First-principles data

## shandite-type Ni3Sn2S2 [#166], at 15 GPa
rev-vdW-DF2 results
cell volume per atom: 14.7 Å³ per atom
measured: Ni3Sn2S2 (R-3m) at ambient pressure: volume 16.19 Å³/atom (diffraction)

## Ba3SeTe2 [#187]
DFT-PBEsol results
E_form: -1.78 eV per atom